Calculated properties

Formula  Space group  System  experiment  Functional  Remark  Result
CoTa2O6  P42/mnm  -  -  RPBE  in its own antiferromagnetic order  net moment 0.0 μB per atom
iridarsenite (IrAs2)  -  -  -  OFR2  -  calculated least direct gap 1.08 eV
monoclinic GaTlSe2  -  -  band gap 1.93 eV  revTPSS  -  calculated band gap 1.4 eV
GaBr3  P21/c  -  GaBr3 (phase not stated): formation enthalpy -92.4 kcal/mol (298 K)  r²SCANh  -  energy of formation -1.0 eV per atom
IrS2  Pnma, No. 62  r²SCAN-relaxed geometry  optical gap 0.9 eV (298 K)  G0W0 from r²SCAN  -  calculated least direct gap 1.13 eV
Ta2K3AsSe11  Cc, No. 9  -  -  BEEF-vdW  -  energy of formation -0.7 eV per atom
MnGa4  Im-3m  -  -  BEEF-vdW  -  energy of formation -0.2 eV per atom
LuPrSe3  Cmcm, No. 63  -  -  vdW-DF-cx  4f levels left out  calculated least direct gap 0.80 eV
LiBaF3  Pm-3m  -  -  DFT-r2SCAN  -  electronic permittivity 2.50
USi3  Pm-3m  -  a = 4.035 Å (Cu3Au type)  vdW-DF2  -  lattice constant a 4.163 Å
zircon-type LuPO4  I41/amd, No. 141  -  a = 6.783, c = 5.947 Å (diffraction)  r²SCANh  -  lattice constant a 6.789 Å; lattice constant c 5.945 Å
Al4W  Cm, No. 8  -  -  revPBE  -  volume 16 Å³ per atom
Ni5Pr  P6/mmm, No. 191  -  -  optB88-vdW  4f moments left out  net moment 0.2 μB per atom
α-W2LuKO8  -  -  -  BLYP  -  calculated least direct gap 3.50 eV
Th3N4  R-3m, No. 166  -  formation enthalpy -1298 kJ/mol (298 K)  r²SCAN0  -  energy of formation -1.9 eV per atom
BiSbTeSe2  R3m, No. 160  -  -  DFT-r2SCAN  -  energy of formation -0.3 eV per atom